DFT results

With SevenNet-0 (machine-learned potential), we obtain for ferroelectric LiNbO3 a mean atomic volume of 11.1 Å³/atom. In the lab, LiNbO3 (R3c) shows a volume of 10.62 Å³/atom (diffraction). Calculations on CdZnO2 (P4/mmm, no. 123) with rev-vdW-DF2 yield a mean atomic volume of 12.3 Å³/atom. Calculations on W4MoN5 (Cm, no. 8) with PBE yield a mean atomic volume of 10.4 Å³/atom. Calculations on WMo3S8 (P-6m2, no. 187) with GFN1-xTB (tight binding) (remark: doubtful: it relaxed to a cell whose proportions differ from the given one's by over 8%) yield a mean atomic volume of 17.6 Å³/atom.